Computed values

In the lab, unstrained Al2CdS4 (I-4) shows a volume of 22.82 Å³/atom (diffraction). PBEsol gives defect chalcopyrite Al$_2$CdS$_4$ (I$\bar{4}$, #82) ((110)-plane biaxial strain: +1%) an average volume per atom of 22 A^3/atom.

PBEsol predicts that ZrW$_3$S$_4$Se$_4$ (P$\bar{6}$m2, #187) ((0001)-plane biaxial strain: -2.4%) has an average DOS within approximately ±0.4 eV of the Fermi level of 0.283 states/eV per atom.

LDA predicts that L12 NiFe$_3$ (Pm$\bar{3}$m, #221) (fixed Fe$_3$Pt cell) has a mean nearest-neighbour distance of 2.494 angstrom and an average Ni-site bond length (12 nearest neighbors) of 2.494 angstrom.

In the lab, FeCo (CuZn type, Pm-3m) shows an ordered moment of 3 μB (for Fe, ordered state). PBEsol gives FeCo (R$\bar{3}$m, #166) an average band velocity magnitude at E$_F$ of 2.900 10⁵ m/s, a maximum spin magnetic moment on a single atom of 2.384 μB and an energy relative to the P2/c phase of 56.31 meV/atom.

PBE gives HfGeSi4N8 (I-4) a unit-cell parameter a of 6.792 angstrom, a c lattice constant of 6.696 angstrom, a crystal density of 5.112 g/cm³ and a mean nearest-neighbour distance of 1.782 angstrom.

PBE predicts that InAl2P3 (P3m1) has a theoretical band gap of 0.0 eV.

LAK gives CoIn$_2$Li$_3$O$_6$ (C2/m, #12) (remark: doubtful) a reciprocal of the direction-averaged inverse hole effective mass of 4.548 mₑ.

LDA gives Li7Mg (P-6m2) (remark: doubtful: the k-mesh, or the interpolation on it, may be too coarse) an average volume per atom of 19 A^3/atom.

SCAN gives hexagonal CuSe (P = 3 GPa) an average DOS within approximately ±0.4 eV of the Fermi level of 0.305 states/eV per atom.

PBEsol gives SnAl2GeO6 (R3) (+2.4% biaxial strain in the (0001) plane) an ε$_{zz}$ (z normal to the (0001) plane) of -1.312 %.

In the lab, unstrained MnS (F-43m) shows a volume of 21.95 Å³/atom (diffraction). PBEsol predicts that MnS (Cmc21) (+1.5% uniaxial strain along [100]) has an average volume per atom of 19 A^3/atom.

PET-MAD-S 1.6 (machine-learned potential) gives Mo$_2$VSc (P2/m, #10) an average volume per atom of 16 A^3/atom.